an optimally tuned hybrid run on calcite-type scandium orthoborate finished: computed band-gap energy = 7.67 eV
evGW0 run on cinnabar HgTe (P3121) finished: computed band-gap energy = 1.03 eV [expt.: HgTe (F-43m): band gap 0.0 eV (300 K)]
HSE06 run on Ca6HfO8 (Fm-3m, no. 225) finished: computed band-gap energy = 5.85 eV
HSE06 run on RbAg2PO4 (I-42m, no. 121) finished: computed band-gap energy = 2.71 eV
HSE06 run on TiAs2O7 (titanium pyroarsenate) (C2/c, no. 15) finished: computed band-gap energy = 4.58 eV
HSE06 run on CsCuZn2Se3 (P2221, no. 17) finished: computed band-gap energy = 2.64 eV
r²SCAN+U run on ZnMn2OF4 (Imm2, no. 44) finished: computed band-gap energy = 2.54 eV
r2SCAN run on UWO6 (C2/c, no. 15) finished: computed band-gap energy = 2.40 eV
G0W0 with spin-orbit coupling run on K2GeSe3 (P-1, no. 2) finished: computed band-gap energy = 3.48 eV
r2SCAN run on SrZnBiF (P4/nmm, no. 129) finished: computed band-gap energy = 0.11 eV
r2SCAN run on Tl2CO3 (C2/m) finished: computed band-gap energy = 3.27 eV
r2SCAN run on SrLaV2O6 (Fm-3m) finished: computed band-gap energy = 0.00 eV
DD-r²SCANH with spin-orbit coupling run on LaSbOSe2 (P2/c, no. 13) finished: computed band-gap energy = 1.14 eV [expt.: LaSbOSe2 (P4/nmm): band gap 1.0 eV (powder, diffuse reflectance)]
HSE06 run on BiTeI (bismuth tellurium iodide) (P3m1, no. 156) finished: computed band-gap energy = 1.62 eV [expt.: optical gap 0.45 eV (295 K, indirect edge, includes energy of participating phonon, absorption edge)]
HSE06 run on NaTlF2 (R-3m, no. 166) finished: computed band-gap energy = 3.28 eV
r2SCAN run on NaHfTaWO8 (I-4, no. 82) finished: computed band-gap energy = 3.83 eV
vdW-DF-cx run on α-SnSe (Pnma) finished: computed band-gap energy = 0.43 eV [expt.: band gap 0.88 eV (polycrystal, 95% dense, UV-Vis-NIR reflectance)]
r2SCAN run on Gd2LuPt2 (P4/mbm, no. 127) finished: computed band-gap energy = 0.00 eV
HSE06 run on Bi2GaAlO6 (Cm, no. 8) finished: computed band-gap energy = 3.22 eV
HSE06 run on YCuS2 (Pnma) finished: computed band-gap energy = 2.64 eV
HSE06 run on Ni5V2O10F2 (C2, no. 5) finished: computed band-gap energy = 1.98 eV
PBE run on Gd2FeB6 (Pmma) finished: computed band-gap energy = 0.00 eV
r2SCAN run on PdBi (Pm-3m, no. 221) finished: computed band-gap energy = 0.00 eV [expt.: PdBi (orthorhombic, Cmc21): band gap 0 eV (a metal, no gap)]
r2SCAN run on ThZrO4 (P4/mmm) finished: computed band-gap energy = 3.30 eV
DD-RSH-CAM with spin-orbit coupling run on MgIn2Te4 (magnesium indium telluride) (I-4, no. 82) finished: computed band-gap energy = 2.03 eV
HSE06+D3 run on CaS2 (calcium disulphide) (P63/mmc, no. 194) finished: computed band-gap energy = 3.10 eV
r²SCAN+rVV10 run on CsZnAuSe2 (Cmme, no. 67) finished: computed band-gap energy = 2.18 eV
r2SCAN run on KClO4 (perchlorate of potash) (P41212, no. 92) finished: computed band-gap energy = 6.61 eV [expt.: KClO4 (Pnma): band gap 6.0 eV (approximate value)]
r2SCAN run on aragonite (calcium carbonate) finished: computed band-gap energy = 4.90 eV
HSE06 run on LiCu3ZrS4 (P-43m) finished: computed band-gap energy = 3.06 eV
HSE06 run on Cs2SrMgBi2 (Pmc21, no. 26) finished: computed band-gap energy = 0.73 eV
G0W0 with spin-orbit coupling run on Bi3O3(OH)F2 (P1, no. 1) finished: computed band-gap energy = 4.36 eV